DFT-PBE run on SnGe2S3 [Cm] finished: atomic volume = 24.2 Å^3/atom
DFT-PBE run on CrVLi2O4 [C2/m], [001] axis strained uniaxially by +3% finished: maximum spin magnetic moment on a single atom = 2.645 Bohr magnetons, ΔE vs. the undeformed cell = 4.843 meV/atom, axial stress under uniaxial loading (tensile positive) = 6.108 GPa
DFT-PBEsol run on α-niobium hemicarbide [Pnma], [010] axis strained uniaxially by -0.8% finished: atomic volume = 13.7 Å^3/atom
rev-vdW-DF2 run on Sn3ZnO4 [R3m], at 0.5 GPa finished: effective mass of electrons = 0.64 m₀
DFT-PBE run on W4AlC3 [P63/mmc] finished: atomic volume = 12.1 Å^3/atom
DFT-PBE run on CoMo [P-6m2] finished: formation enthalpy = 0.20 eV per atom
DFT-PBE run on BiNaO2 [R-3m] finished: lowest zone-centre optic mode frequency (negative when imaginary) = -114.9 cm⁻¹
vdW-DF-C09 run on GaAl2InN4 [Pmm2] finished: theoretical E_g = 0.54 eV
DFT-PBEsol run on MoTaO4 [P21/c] (remark: doubtful) finished: maximum spin magnetic moment on a single atom = 1.438 Bohr magnetons
DFT-PBE run on NiPtGeSi [P21/m], (100)-plane biaxial strain: -2.25% finished: density of electronic states g(E) within roughly 0.2 eV on either side of the Fermi level = 0.321 states/eV per atom, ΔE vs. the undeformed cell = 8.761 meV/atom, average in-plane normal stress (+ tensile, − compressive) = -4.364 GPa
PET-OMat-S (machine-learned potential) run on cristobalite-like germanium(IV) selenide [I-42d], [100] axis strained uniaxially by -0.8% finished: atomic volume = 29.8 Å^3/atom
r2SCANh run on 2H-tungsten(IV) selenide [P63/mmc] finished: theoretical E_g^dir = 2.026 eV [expt.: smallest direct gap 1.78 eV (2H, single crystal, 117 K, A exciton series limit, n = 2 to 5, thickness above 200 nm, exciton absorption series)]
HSE06@PBE run on SnO (tin(II) oxide), two-dimensional structure, in-plane uniaxial ε = +1%, ⊥ shortest lattice translation finished: theoretical E_g = 3.30 eV
DFT-PBEsol run on NiClI, two-dimensional structure, under an in-plane biaxial strain of +0.5% (remark: doubtful) finished: VBM depth below vacuum = 5.89 eV
SevenNet-0+D3(BJ) (machine-learned potential) run on LiNbO3-type MgTiO3 [R3c] finished: shear modulus (VRH average) = 71.16 GPa, modulus of elasticity (Hill average) = 186.4 GPa, elastic stiffness coefficient c11 = 283.4 GPa, elastic stiffness coefficient c12 = 126.8 GPa, elastic stiffness coefficient c13 = 100.9 GPa, elastic stiffness coefficient c33 = 251.5 GPa
DFT-PBEsol run on GaCuOTe [P3m1] (remark: without LO-TO splitting) finished: highest Γ-point phonon frequency = 351 cm⁻¹
DFT-r2SCAN run on ordered Hf0.75Zr0.25Se2 [Amm2] finished: harmonic mean of the directional hole effective masses = 0.299 m₀
r2SCAN+rVV10 run on Al2YInN4 [P-42m] finished: effective mass of electrons = 0.24 m₀
DFT-PBE run on InSc2YN4 [I-4m2], (001) plane strained biaxially by +2%, remaining dimensions unchanged finished: ΔE vs. the undeformed cell = 11.73 meV/atom, average in-plane normal stress (+ tensile, − compressive) = 7.176 GPa
GFN1-xTB (tight binding) run on Ag3LiCl2Br2 [P4mm], [100] axis strained uniaxially by +1% finished: atomic volume = 22.4 Å^3/atom
DFT (LDA) run on cubic gallium monoarsenide finished: theoretical E_g = 0.51 eV [expt.: band gap 1.42 eV (zincblende, 300 K, spectroscopic ellipsometry)]
PET-OMat-S (machine-learned potential) run on La2Al3Pb [Pmm2] finished: lowest zone-centre optic mode frequency (negative when imaginary) = -30.73 cm⁻¹
MACE-MPA-0 (machine-learned potential) run on vacancy-ordered double perovskite cesium hexachlorotungstate(IV) [Fm-3m] finished: atomic volume = 33.8 Å^3/atom [expt.: volume 29.87 Å³/atom (293 K, diffraction)]
LDA+U run on SbNbC2, two-dimensional structure, with the lattice vectors of SbVC2 finished: theoretical E_g = 0.69 eV
DFT-PBE run on AlZr4N3 [P63/mmc], with the lattice vectors of Ti4AlN3 finished: average nearest-neighbor distance = 2.205 angstrom, average distance from the Zr site to the atoms in its nearest-neighbour shell = 2.145 angstrom
DFT-PBEsol run on NbFePb2O6 [Pmm2], AFM, alternating (010) planes (remark: doubtful) finished: ΔE relative to the FM-initialized calculation = 83.95 meV per Fe atom
DFT-PBEsol run on NbV2TaSi4 [Pmmm], with the lattice vectors of TaZr2NbSi4 finished: average nearest-neighbor distance = 2.653 angstrom, mean bond length between the V site and its 12 nearest neighbours = 2.882 angstrom
DFT-r2SCAN run on LaAs [P63/mmc], started as NiAs type (remark: doubtful: the gap is so narrow that the bands may be crossed or inverted) finished: theoretical E_g^dir = 0.143 eV
DFT-PBEsol run on NiGe (nickel monogermanide) [Pnma], with the lattice vectors of PtGe finished: density of electronic states g(E) within roughly 0.4 eV on either side of the Fermi level = 0.499 states/eV per atom
DFT-r2SCAN run on Ir5Pt3Si4 [P3m1], with the lattice vectors of Pt3Ni5Si4 finished: density of electronic states g(E) within roughly 0.4 eV on either side of the Fermi level = 0.376 states/eV per atom
DFT-HSE06 run on NiPSe3 (nickel phosphorus triselenide) [R3], (0001)-plane biaxial strain: +1.5% finished: total magnetic moment per atom = 0.00 Bohr magnetons per atom
DFT-PBEsol run on HfPbS3 [Pnma], [010] axis strained by -1.5%, remaining dimensions unchanged finished: ΔE vs. the undeformed cell = 1.952 meV/atom, axial stress under uniaxial loading (tensile positive) = -1.752 GPa